Computed values

At the PBE level, fcc aluminum ((001) biaxial strain, ε = -1.5%) shows a product of resistivity and electron mean free path in the ab plane of 5.147 10⁻¹⁶ Ω m² and a ρ0 × λ (∥ c) of 4.941 10⁻¹⁶ Ω m².
According to PBEsol, C3 Ti2 V1 (No. 139) has a product of resistivity and electron mean free path in the ab plane of 11.82 10⁻¹⁶ Ω m², a ρ0 × λ (∥ c) of 11.28 10⁻¹⁶ Ω m², an isotropic Poisson ratio (VRH) of 0.212, a polycrystalline longitudinal sound velocity of 10.22 km s⁻¹, a transverse sound velocity vt of the polycrystalline aggregate of 6.179 km s⁻¹ and a Debye temperature from elastic wave velocities of 960.9 K.
At the PBEsol level, Nb2 Ta1 Ti1 (No. 99) shows a product of resistivity and electron mean free path in the ab plane of 4.516 10⁻¹⁶ Ω m² and a ρ0 × λ (∥ c) of 5.535 10⁻¹⁶ Ω m².
At the PBEsol level, NiAs-type SnCu (P63/mmc) (+1% uniaxial strain along [0001]) shows a product of resistivity and electron mean free path in the ab plane of 8.572 10⁻¹⁶ Ω m², a ρ0 × λ (∥ c) of 10.21 10⁻¹⁶ Ω m², an E_strain of 0.758 meV atom⁻¹ and a uniaxial tensile stress (negative in compression) of 1.300 GPa.
At the LDA level, platinum (No. 225) (+3% biaxial strain in (001), no Poisson relaxation) shows a product of resistivity and electron mean free path in the ab plane of 3.663 10⁻¹⁶ Ω m² and a ρ0 × λ (∥ c) of 3.555 10⁻¹⁶ Ω m².
At the PBEsol level, 4H-silver (No. 194) (pressure: 7.5 GPa) shows a product of resistivity and electron mean free path in the ab plane of 8.184 10⁻¹⁶ Ω m² and a ρ0 × λ (∥ c) of 8.481 10⁻¹⁶ Ω m².
According to PBEsol, TiAgAl2 (P-6m2) has a product of resistivity and electron mean free path in the ab plane of 13.23 10⁻¹⁶ Ω m², a ρ0 × λ (∥ c) of 49.49 10⁻¹⁶ Ω m², an isotropic Poisson ratio (VRH) of 0.264, a polycrystalline longitudinal sound velocity of 6.094 km s⁻¹, a transverse sound velocity vt of the polycrystalline aggregate of 3.453 km s⁻¹ and a Debye temperature from elastic wave velocities of 453.1 K.
According to PBEsol, L10 AuCu has a product of resistivity and electron mean free path in the ab plane of 7.980 10⁻¹⁶ Ω m² and a ρ0 × λ (∥ c) of 8.780 10⁻¹⁶ Ω m².
According to PBEsol, Al1 Cu1 Ni1 Ta1 (No. 99) has a product of resistivity and electron mean free path in the ab plane of 6.019 10⁻¹⁶ Ω m², a ρ0 × λ (∥ c) of 12.04 10⁻¹⁶ Ω m² and an isotropic Poisson ratio (VRH) of 0.335.
According to r²SCAN, delta′-niobium nitride (No. 194) (+2% biaxial strain in (0001), no Poisson relaxation) has a product of resistivity and electron mean free path in the ab plane of 27.58 10⁻¹⁶ Ω m², a ρ0 × λ (∥ c) of 18.88 10⁻¹⁶ Ω m², an E_strain of 21.32 meV atom⁻¹ and a mean biaxial stress (tension positive) of 15.31 GPa.
At the PBEsol level, Mo1 N2 Ti1 (No. 187) shows a product of resistivity and electron mean free path in the ab plane of 19.96 10⁻¹⁶ Ω m², a ρ0 × λ (∥ c) of 59.32 10⁻¹⁶ Ω m², an isotropic Poisson ratio (VRH) of 0.220, a polycrystalline longitudinal sound velocity of 9.276 km s⁻¹, a transverse sound velocity vt of the polycrystalline aggregate of 5.555 km s⁻¹ and a Debye temperature from elastic wave velocities of 859.8 K.
At the PBE level, face-centered cubic iridium (uniaxial strain ε = +1.2% along [001]) shows a product of resistivity and electron mean free path in the ab plane of 3.761 10⁻¹⁶ Ω m², a ρ0 × λ (∥ c) of 3.666 10⁻¹⁶ Ω m², an E_strain of 2.997 meV atom⁻¹ and a uniaxial tensile stress (negative in compression) of 5.203 GPa.
According to optB86b-vdW, bcc niobium ((001) biaxial strain, ε = +1.5%) has a product of resistivity and electron mean free path in the ab plane of 3.934 10⁻¹⁶ Ω m² and a ρ0 × λ (∥ c) of 3.761 10⁻¹⁶ Ω m².
At the r²SCAN level, beryllium (No. 194) shows a product of resistivity and electron mean free path in the ab plane of 17.38 10⁻¹⁶ Ω m², a ρ0 × λ (∥ c) of 26.20 10⁻¹⁶ Ω m², an isotropic Poisson ratio (VRH) of 0.039, a polycrystalline longitudinal sound velocity of 13.53 km s⁻¹, a transverse sound velocity vt of the polycrystalline aggregate of 9.375 km s⁻¹ and a Debye temperature from elastic wave velocities of 1524 K. In experiments on Be (P63/mmc), the Poisson's ratio is 0.032 (polycrystal, 295 K), the longitudinal speed of sound is 12890 m/s (293 K), the transverse speed of sound is 8880 m/s, or 8.88 km/s (293 K) and the Debye temperature is 1440 K (hcp).
According to PBE, AlB2-type magnesium diboride (No. 191) (uniaxial strain ε = -0.8% along [0001]) has a product of resistivity and electron mean free path in the ab plane of 8.581 10⁻¹⁶ Ω m², a ρ0 × λ (∥ c) of 10.25 10⁻¹⁶ Ω m², an E_strain of 0.497 meV atom⁻¹ and a uniaxial tensile stress (negative in compression) of -2.275 GPa.
At the PBEsol level, TaP2 (P6/mmm) shows a product of resistivity and electron mean free path in the ab plane of 6.045 10⁻¹⁶ Ω m² and a ρ0 × λ (∥ c) of 4.366 10⁻¹⁶ Ω m².
At the PBEsol level, Au1 In2 (No. 225) ((111) biaxial strain, ε = +3%) shows a product of resistivity and electron mean free path in the ab plane of 11.63 10⁻¹⁶ Ω m², a ρ0 × λ (∥ c) of 12.24 10⁻¹⁶ Ω m² and a mean biaxial stress (tension positive) of 3.320 GPa.
At the PBEsol level, N3 Nb1 Ta1 Ti1 (No. 107) shows a product of resistivity and electron mean free path in the ab plane of 4.655 10⁻¹⁶ Ω m², a ρ0 × λ (∥ c) of 6.433 10⁻¹⁶ Ω m², an isotropic Poisson ratio (VRH) of 0.277, a polycrystalline longitudinal sound velocity of 7.504 km s⁻¹, a transverse sound velocity vt of the polycrystalline aggregate of 4.168 km s⁻¹ and a Debye temperature from elastic wave velocities of 638.7 K. As measured, N3 Nb1 Ta1 Ti1 (alloy, Fm-3m) has a Debye temperature of 673 K (calorimetric, T^3 term of low-temperature heat capacity).
At the r²SCAN level, C2 Ta1 Ti1 (No. 166) shows a product of resistivity and electron mean free path in the ab plane of 9.689 10⁻¹⁶ Ω m² and a ρ0 × λ (∥ c) of 9.206 10⁻¹⁶ Ω m².
According to PBEsol, Nb1 W2 (No. 139) has a product of resistivity and electron mean free path in the ab plane of 8.681 10⁻¹⁶ Ω m² and a ρ0 × λ (∥ c) of 10.55 10⁻¹⁶ Ω m².
At the PBEsol level, Mo2 Ta1 (No. 139) shows a product of resistivity and electron mean free path in the ab plane of 8.303 10⁻¹⁶ Ω m² and a ρ0 × λ (∥ c) of 9.831 10⁻¹⁶ Ω m².
According to PBEsol, WC-type molybdenum phosphide has a product of resistivity and electron mean free path in the ab plane of 12.44 10⁻¹⁶ Ω m² and a ρ0 × λ (∥ c) of 9.024 10⁻¹⁶ Ω m².
According to vdW-DF-cx, fcc copper ((001) biaxial strain, ε = -2.4%) has a product of resistivity and electron mean free path in the ab plane of 6.545 10⁻¹⁶ Ω m², a ρ0 × λ (∥ c) of 6.355 10⁻¹⁶ Ω m², an E_strain of 5.957 meV atom⁻¹ and a mean biaxial stress (tension positive) of -4.265 GPa.
According to PBE, B2 ruthenium aluminide (No. 221) ((111) biaxial strain, ε = -0.75%) has a product of resistivity and electron mean free path in the ab plane of 5.536 10⁻¹⁶ Ω m², a ρ0 × λ (∥ c) of 5.660 10⁻¹⁶ Ω m², an E_strain of 2.061 meV atom⁻¹ and a mean biaxial stress (tension positive) of -3.212 GPa.
At the r²SCAN level, hcp yttrium ((0001) biaxial strain, ε = +1.5%) shows a product of resistivity and electron mean free path in the ab plane of 17.07 10⁻¹⁶ Ω m², a ρ0 × λ (∥ c) of 6.402 10⁻¹⁶ Ω m², an E_strain of 4.164 meV atom⁻¹ and a mean biaxial stress (tension positive) of 1.369 GPa.
At the r²SCAN level, C1 Hf2 N2 Nb1 (No. 156) shows a product of resistivity and electron mean free path in the ab plane of 7.921 10⁻¹⁶ Ω m², a ρ0 × λ (∥ c) of 14.96 10⁻¹⁶ Ω m², an isotropic Poisson ratio (VRH) of 0.227, a polycrystalline longitudinal sound velocity of 6.639 km s⁻¹, a transverse sound velocity vt of the polycrystalline aggregate of 3.946 km s⁻¹ and a Debye temperature from elastic wave velocities of 574.8 K.
At the LDA level, δ-titanium hydride (No. 225) ((001) biaxial strain, ε = -1.5%) shows a product of resistivity and electron mean free path in the ab plane of 12.39 10⁻¹⁶ Ω m², a ρ0 × λ (∥ c) of 13.59 10⁻¹⁶ Ω m², an E_strain of -1.188 meV atom⁻¹ and a mean biaxial stress (tension positive) of 0.917 GPa.
At the PBEsol level, NiAs-type palladium monotelluride (+1.5% biaxial strain in (0001), no Poisson relaxation) shows a product of resistivity and electron mean free path in the ab plane of 11.62 10⁻¹⁶ Ω m², a ρ0 × λ (∥ c) of 7.103 10⁻¹⁶ Ω m², an E_strain of 7.560 meV atom⁻¹ and a mean biaxial stress (tension positive) of 3.667 GPa.
At the PBEsol level, Si1 Ta1 W1 (No. 156) shows a product of resistivity and electron mean free path in the ab plane of 11.97 10⁻¹⁶ Ω m² and a ρ0 × λ (∥ c) of 8.910 10⁻¹⁶ Ω m².
According to PBE+D3(BJ), beta-tin (No. 141) ((001) biaxial strain, ε = +0.8%) has a product of resistivity and electron mean free path in the ab plane of 7.952 10⁻¹⁶ Ω m², a ρ0 × λ (∥ c) of 9.171 10⁻¹⁶ Ω m² and a mean biaxial stress (tension positive) of 0.583 GPa.
At the optB88-vdW level, rock-salt TiN (Fm-3m) (+2.4% uniaxial strain along [111]) shows a product of resistivity and electron mean free path in the ab plane of 5.973 10⁻¹⁶ Ω m², a ρ0 × λ (∥ c) of 6.444 10⁻¹⁶ Ω m², an E_strain of 6.553 meV atom⁻¹ and a uniaxial tensile stress (negative in compression) of 9.546 GPa.
At the PBE level, tantalum (No. 229) (+3% biaxial strain in (001), no Poisson relaxation) shows a product of resistivity and electron mean free path in the ab plane of 4.699 10⁻¹⁶ Ω m², a ρ0 × λ (∥ c) of 4.342 10⁻¹⁶ Ω m², an E_strain of 40.13 meV atom⁻¹ and a mean biaxial stress (tension positive) of 11.15 GPa.